Calculated properties

[GGA-PBEsol] ZnHgSe2 (P3m1): theoretical band gap = 0.00 eV
[PET-OMAD-S (machine-learned potential)] CdAs2O6 (#162): volume = 11.3 Å³ per atom [experiment: volume = 10.91 Å³/atom (293 K, diffraction)]